| crystal | symmetry | system | lab value | functional | remark | result |
|---|---|---|---|---|---|---|
| (11-20) AlBN<sub>2</sub> surface | R3m, #160 | 11.4 Å thick film | - | GGA-PBEsol | doubtful: the cells may differ in a second way, such as a distortion that only some of them made, so their differences needn't come from the stated change | ionization potential 5.20 eV |
| Sr<sub>6</sub>AlInN<sub>6</sub> | P-6, #174 | - | - | PBE+D3(BJ) | doubtful: it includes the strain energy of another functional's geometry | formation energy -0.69 eV/atom |
| TiSn<sub>2</sub>Se<sub>6</sub> | R-3, #148 | freestanding sheet, layer number N = 1 | - | PBE+D3(BJ) | - | formation energy -0.44 eV/atom |
| Ba<sub>4</sub>I<sub>5</sub>Cl<sub>3</sub> | Pm, #6 | - | - | DFT-LDA | - | bulk modulus 31 GPa |
| HfZrSi<sub>2</sub>O<sub>8</sub> | I-4, #82 | - | - | GGA-PBEsol | - | computed band gap 4.22 eV |
| AgAl | P-6m2, #187 | -0.8% biaxial strain in the (0001) plane | - | r²SCAN+D3(BJ) | - | density of states within about 0.4 eV of the Fermi level 0.226 states/eV per atom |
| CoAlO3 | R-3 | (0001) surface, 12.9 Å film | - | TPSS | doubtful: it includes the strain energy of another functional's geometry | surface energy 1.59 J/m2 |
| Mg3Bi | Pm-3m | (111) surface, 13.2 Å film | - | PET-MAD-S 1.6 (machine-learned potential) | - | surface energy 0.48 J/m2 |
| Mg<sub>3</sub>CdZn<sub>4</sub>S<sub>8</sub> | Pm, #6 | - | - | GGA-PBE | - | lattice constant a 6.852 Å; lattice constant b 3.957 Å; lattice constant c 12.96 Å; β of the conventional cell 90.22 ° |
| TeO3 | Pnma | - | TeO3 (R-3c): volume 11.35 Å³/atom (diffraction) | GGA-PBE | - | volume 12.2 Å³/atom |
| Nb<sub>3</sub>Sn (niobium-tin) | - | (111)-oriented slab, t ≈ 7 Å, outermost Sn atoms replaced with Ga | - | GGA-PBEsol | - | mean distance to the nearest neighbour 2.835 Å; height between the outermost atoms 5.061 Å; distance from a replaced site to the nearest atom of the rest of the film 2.962 Å |
| AgAlTe<sub>2</sub> (silver aluminum telluride) | I-42d, #122 | (110)-oriented surface, 6.6 Å thick film | - | HSE06@PBE | - | electron affinity 4.66 eV |
| (001) beta-manganese monoboride surface | - | 8.1 Å thick film | bulk MnB (Pnma): band gap 0 eV (a metal, no gap) | r²SCAN | - | computed band gap 0.00 eV |
| cotunnite (lead chloride) | - | - | formation enthalpy -359.5 kJ/mol (at 298 K) | PET-MAD-S 1.6 (machine-learned potential) | - | formation energy -1.41 eV/atom |
| ZrTiO<sub>4</sub> (zirconium titanate) | I4<sub>1</sub>/a, #88 | - | - | GGA-PBEsol | - | highest zone-centre vibration of the computed cell 761.7 cm⁻¹ |
| (001) MnP-type platinum silicide surface | - | 8.9 Å thick film | - | PET-MAD-S 1.6 (machine-learned potential) | - | surface energy 1.58 J/m2 |